Relaxed structures from a DFT study of Ni on Mo's site in MoS2 (R3m)

They can include metastable forms and reference structures, such as a clean host or a free molecule. Learned potentials proposed many of the starting structures, and made any amorphous part.

A periodic cell (Mo15NiS32, charge -2), relaxed in DD-RSH-CAM with forces of up to 0.25 eV/Å left:
48
Lattice="6.3508 -3.6667 -6.1949 0 7.3333 -6.1949 6.3508 3.6667 6.1949" pbc="T T T"
S 1.684 6.385 -7.765
S 11.025 6.384 -7.764
S 6.354 -1.713 -7.714
S 4.768 0.969 -7.739
S 7.94 0.97 -7.739
S 3.193 3.662 -7.746
S 6.354 3.681 -7.743
S 9.514 3.663 -7.745
S 4.798 6.408 -7.744
S 7.911 6.408 -7.744
Mo 4.778 -0.824 -6.186
Mo 7.932 -0.823 -6.186
Mo 3.188 1.854 -6.198
Mo 6.355 1.869 -6.196
Mo 9.521 1.854 -6.197
Mo 4.778 4.586 -6.2
Mo 7.931 4.586 -6.2
Mo 3.246 7.296 -6.199
Mo 9.464 7.295 -6.198
S 3.19 3.666 -4.654
S 6.354 3.685 -4.655
S 9.519 3.666 -4.653
S 1.665 6.391 -4.656
S 4.796 6.405 -4.65
S 11.043 6.391 -4.654
S 6.355 -1.685 -4.644
S 4.765 0.979 -4.647
S 7.944 0.98 -4.646
S 7.913 6.405 -4.65
S 3.148 1.834 -1.51
S 6.354 1.839 -1.532
S 9.559 1.834 -1.51
S 4.76 4.58 -1.535
S 7.947 4.58 -1.535
S 6.353 7.318 -1.536
Mo 6.355 0 -0.002
Mo 4.762 2.751 0.002
Mo 7.947 2.751 0.002
Mo 6.354 5.491 -0.002
Mo 4.743 8.194 -0.009
Mo 7.966 8.194 -0.01
Ni 6.353 10.717 -0.038
S 3.151 1.829 1.514
S 6.354 1.837 1.537
S 9.558 1.829 1.514
S 4.761 4.583 1.536
S 7.948 4.583 1.536
S 6.355 7.324 1.52

A periodic cell (Mo15NiS32, charge -2, net moment 4 μB), relaxed in DD-RSH-CAM with forces of up to 0.13 eV/Å left:
48
Lattice="6.3508 -3.6667 -6.1949 0 7.3333 -6.1949 6.3508 3.6667 6.1949" pbc="T T T"
S 1.716 6.347 -7.823
S 10.992 6.347 -7.823
S 4.773 0.949 -7.709
S 7.934 0.95 -7.709
S 3.207 3.644 -7.749
S 9.501 3.645 -7.749
S 6.354 3.669 -7.733
S 4.8 6.409 -7.741
S 7.908 6.408 -7.741
S 6.354 -1.781 -7.634
Mo 3.184 1.854 -6.184
Mo 6.355 1.868 -6.172
Mo 9.526 1.854 -6.184
Mo 4.777 4.584 -6.199
Mo 7.932 4.584 -6.198
Mo 3.23 7.288 -6.204
Mo 6.355 7.334 -6.189
Mo 9.479 7.288 -6.204
Mo 4.776 -0.827 -6.13
Mo 7.933 -0.827 -6.13
S 3.173 3.685 -4.659
S 9.536 3.685 -4.659
S 1.589 6.436 -4.747
S 4.784 6.404 -4.651
S 7.925 6.404 -4.651
S 11.12 6.435 -4.747
S 6.354 -1.644 -4.566
S 4.757 0.999 -4.617
S 7.952 0.999 -4.617
S 6.354 3.693 -4.649
S 6.354 7.306 -1.555
S 3.131 1.841 -1.488
S 6.354 1.841 -1.518
S 9.576 1.841 -1.488
S 4.757 4.571 -1.521
S 7.95 4.571 -1.521
Ni 6.355 10.795 -0.285
Mo 4.761 2.745 0.019
Mo 7.948 2.745 0.019
Mo 6.355 5.49 0
Mo 4.75 8.201 -0.041
Mo 7.959 8.201 -0.04
S 3.154 1.81 1.537
S 9.554 1.81 1.537
S 4.768 4.584 1.546
S 7.941 4.584 1.546
S 6.354 7.345 1.506
S 6.354 1.83 1.55

A periodic cell (Mo15NiS32, charge -3, net moment 1 μB), relaxed in DD-RSH-CAM with forces of up to 0.14 eV/Å left:
48
Lattice="6.3508 -3.6667 -6.1949 0 7.3333 -6.1949 6.3508 3.6667 6.1949" pbc="T T T"
S 6.38 -1.669 -7.799
S 4.786 0.988 -7.773
S 3.204 3.687 -7.734
S 6.376 3.691 -7.747
S 4.802 6.415 -7.739
S 7.946 6.409 -7.745
S 1.614 6.433 -7.634
S 11.126 6.419 -7.646
Mo 4.803 -0.835 -6.262
Mo 3.224 1.857 -6.207
Mo 6.379 1.861 -6.222
Mo 1.664 4.536 -6.154
Mo 11.09 4.529 -6.156
Mo 4.801 4.586 -6.197
Mo 7.954 4.585 -6.199
Mo 3.281 7.33 -6.174
Mo 6.38 7.32 -6.202
Mo 9.472 7.314 -6.183
Ni 0.019 7.02 -5.953
S 6.38 -1.809 -4.782
S 4.804 0.941 -4.679
S 7.954 0.942 -4.676
S 6.378 3.67 -4.666
S 3.247 3.642 -4.637
S 9.507 3.641 -4.637
S 1.76 6.35 -4.56
S 10.992 6.342 -4.566
S 4.831 6.41 -4.646
S 7.925 6.407 -4.645
S 1.621 4.65 -1.577
S 3.199 1.822 -1.537
S 6.38 1.836 -1.536
S 9.568 1.819 -1.54
S 4.791 4.601 -1.533
S 7.966 4.6 -1.535
S 3.196 7.35 -1.542
S 6.379 7.362 -1.495
Mo 1.622 2.83 -0.06
Mo 4.785 2.758 -0.011
Mo 7.978 2.756 -0.014
Mo 3.181 5.524 -0.012
Mo 6.38 5.508 0.008
S 6.383 1.841 1.516
S 9.595 1.849 1.494
S 3.176 1.857 1.505
S 4.779 4.589 1.525
S 7.981 4.585 1.525
S 6.378 7.334 1.546
